{"formula": "Sb₃In₂GaSe₆Te₃", "case": "two-dimensional structure", "xc": "HSE06 hybrid DFT", "remark": "doubtful", "CBM depth below vacuum [eV]": 3.98}
{"formula": "Ga3Al3P5As", "sg": "P3m1", "xc": "PET-OMat-S+D3(BJ) (machine-learned potential)", "elastic constant C44 [GPa]": 36.97}
{"formula": "Mo2SSe2Te", "sg": "Cm", "case": "-1.2% uniaxial strain along [001]", "xc": "PET-OMAD-S+D3(BJ) (machine-learned potential)", "average volume per atom [Å³/atom]": 18.9}
{"formula": "Nb₃ZrN₄", "sg": "Pm3̄m", "xc": "GGA-PBE", "crystal density [g/cm^3]": 7.959, "mean nearest-neighbour distance [angstrom]": 2.231, "lattice constant a [angstrom]": 4.463, "avg. NN distance at the Zr site (6 neighbors) [angstrom]": 2.231}
{"formula": "ZrNb₂CN₂", "sg": "I4/mmm", "case": "+3% biaxial strain in the (110) plane, other dimensions held", "xc": "MACE-MPA-0 (machine-learned potential)", "E_strain [meV per atom]": 40.24, "avg. in-plane stress (+ = tension) [GPa]": 16.81}
{"formula": "TaTiSi4", "sg": "Amm2", "xc": "GGA-PBE", "average volume per atom [Å³/atom]": 14.7}
{"formula": "GeBiGaS₄", "sg": "I4̄m2", "xc": "PET-MAD-S 1.6 (machine-learned potential)", "remark": "without LO-TO splitting", "highest Γ-point phonon frequency [cm-1]": 259}
{"formula": "SnPtS2Se2", "sg": "P2/m", "xc": "PBE+D3(BJ)", "average volume per atom [Å³/atom]": 21.6}
{"formula": "ordered InSb₀.₂₅As₀.₇₅", "sg": "P3m1", "xc": "GGA-PBEsol", "remark": "doubtful", "crystal density [g/cm^3]": 5.659}
{"formula": "WMoCSi", "sg": "Pmm2", "case": "-0.5% biaxial strain in the (100) plane", "xc": "DFT-LDA", "density of states N(E) averaged over approximately E_F ± 0.2 eV [states/eV per atom]": 0.446, "average v_F [10⁵ m/s]": 4.127, "E_strain [meV per atom]": 0.757, "avg. in-plane stress (+ = tension) [GPa]": -1.586}
{"formula": "EuCaMn4P4", "sg": "P2/m", "case": "-0.8% biaxial strain in the (001) plane", "xc": "GGA-PBE", "lattice constant a [angstrom]": 6.527, "b [angstrom]": 3.770, "length of lattice vector c [angstrom]": 6.831, "crystal density [g/cm^3]": 5.292, "mean nearest-neighbour distance [angstrom]": 2.400, "minimum first-shell distance around Ca [angstrom]": 2.894}
{"formula": "ordered HfSe₁.₅Te₀.₅", "sg": "P3̄m1", "case": "P-3m1 order with 25% unlike pairs", "xc": "rev-vdW-DF2", "remark": "doubtful: it includes the strain energy of another functional's geometry", "configurational energy relative to the ordered P3m1 structure containing 25% unlike pairs [meV per atom]": -0.121}
{"formula": "beta-NaFeO2-type MgSiN₂", "xc": "GGA-PBEsol", "lattice constant a [angstrom]": 5.277, "b [angstrom]": 6.470, "length of lattice vector c [angstrom]": 4.994, "crystal density [g/cm^3]": 3.132, "mean nearest-neighbour distance [angstrom]": 1.827, "shortest Mg–X distance (X any atom) [angstrom]": 2.070, "measured": "a = 5.282, b = 6.459, c = 4.986 Å (293 K, powder XRD, on the paper's own axes), density 3.12 g/cm³ (X-ray density, X-ray powder diffraction)"}
{"formula": "TiVGe₄", "sg": "F222", "case": "-2.4% biaxial strain in the (001) plane, other dimensions held", "xc": "GGA-PBEsol", "calculated VBM–CBM gap [eV]": 0.00}
{"formula": "PbCdSSe", "sg": "R3m", "case": "+3% biaxial strain in the (0001) plane", "xc": "rev-vdW-DF2", "calculated smallest direct gap [eV]": 0.986}
{"formula": "TaN", "sg": "P63mc", "xc": "GGA-PBEsol", "ΔE_f [eV per atom]": -0.87, "measured": "TaN (hexagonal): formation enthalpy -251 kJ/mol (298 K)"}